First-principles data

Crystal, Space group, Theory, Remark, E_form [eV atom⁻¹], lab value
CuAlTe2 (copper aluminum telluride), #122, PBE+D3, -, -0.24, -
delafossite cuprous ferrite, -, r2SCAN, -, -1.22, formation enthalpy = -512.9 kJ/mol (298 K)
γ-Ag2WO4, Fd-3m, PBE, -, -1.24, "Ag2WO4 (phase not stated): formation enthalpy = -221.2 kcal/mol, or -1.37 eV/atom (298 K)"
CaI2, P-3m1, optB88-vdW, -, -1.72, "formation enthalpy = -127.8 kcal/mol (CdI2 type, 298 K)"
vacancy-ordered double perovskite cesium tin(IV) bromide, -, "HSE06, corrected for spin-orbit coupling", -, -1.37, -
Pd(IO3)2 (palladium iodate), #61, BLYP, it relaxed far from the starting structure, -0.21, -
La4Ni3O10 (La4310), #64, PBE, -, -2.34, -
cubic BZO, #221, PBEsol, -, -3.38, "formation enthalpy = -1779.5 kJ/mol, or -3.6886 eV/atom (298 K)"
Pt2Ho, #227, OFR2, -, -1.16, -
ZnYCsSe3, #63, SCAN, -, -1.62, -
KInTe2O6, #62, rVV10, -, -1.48, -
KSb5S8, Pc, vdW-DF2, -, -0.49, -
C15 YFe2, Fd-3m, MS2, -, 0.07, -
zinc-blende GaAs, F-43m, r2SCAN+D4, -, -0.45, formation enthalpy = -0.368 eV/atom (298 K)
CrBr3 (chromium(III) bromide), #148, revPBE+D3, D3 may have made this false, -0.85, formation enthalpy = -433 kJ/mol (298 K)
rock salt ytterbium monosulfide, #225, PBEsol, -, -2.22, formation enthalpy = -97.9 kcal/mol (298 K)
chalcopyrite AgInSe2, I-42d, PBE0, -, -0.57, "formation enthalpy = -241.8 kJ/mol, or -0.6265 eV/atom"
BaZnP2O7 (barium zinc pyrophosphate), #2, r2SCAN+D4, -, -2.66, -
CsOs2O6, Fd-3m, r2SCAN+D4, -, -1.38, -
B3 aluminium phosphide, -, "PET-MAD (a learned potential that was trained on r2SCAN), at its own relaxed structure and not DFT's", -, -0.74, "formation enthalpy = -166.5 kJ/mol, or -0.8628 eV/atom (single crystal, 298 K)"
γ′-Fe4N, Pm-3m, "MACE-MPA-0 (a learned potential that was trained on PBE), at its own relaxed structure and not DFT's", -, -0.04, formation enthalpy = -10.46 kJ/mol
filled skutterudite Ru4EuSb12, -, RPBE, -, -0.28, -
CuAl2-type NiZr2, -, vdW-DF-cx, -, -0.36, "formation enthalpy = -112 kJ/mol (powder, calorimetry)"
TlAsSe2, #14, PBE, -, -0.25, -
rock-salt ThN, Fm-3m, MS2, -, -1.58, formation enthalpy = -391.2 kJ/mol (298 K)
cubic rubidium calcium fluoride, -, r2SCAN, -, -3.73, -
half-Heusler lithium zinc nitride, -, HSEsol, -, -0.37, "formation enthalpy = -137 kJ/mol, or -0.475 eV/atom (powder, high-temperature oxide melt drop solution calorimetry)"
Ca2CuO3 (dicalcium cuprate), #71, LDA, -, -2.52, -
orthorhombic FeLuO3, -, revPBE+D3, -, -2.36, -
α-PtZr, -, PBEsol, -, -1.10, formation enthalpy = -190 kJ/mol
Be4B (tetraberyllium boride), #129, r2SCAN+D3, -, -0.01, formation enthalpy = -18.8 kcal/mol (298 K)
Cs2TeI6 (cesium hexaiodotellurate), #225, revPBE, -, -0.82, -